Computed values

aluminum thiophosphate (P222, orthorhombic) was studied in PBE+D3(BJ), where its cell volume per atom equals 24.4 Å3/atom. As measured, AlPS4 (P222) has a volume of 23.99 Å³/atom (diffraction).

SnSiO<sub>4</sub> (Cmmm, orthorhombic) (on the lattice of SnGeO4) was studied in rev-vdW-DF2, where its lowest zone-center optical phonon frequency (negative if imaginary) equals 131.3 cm-1.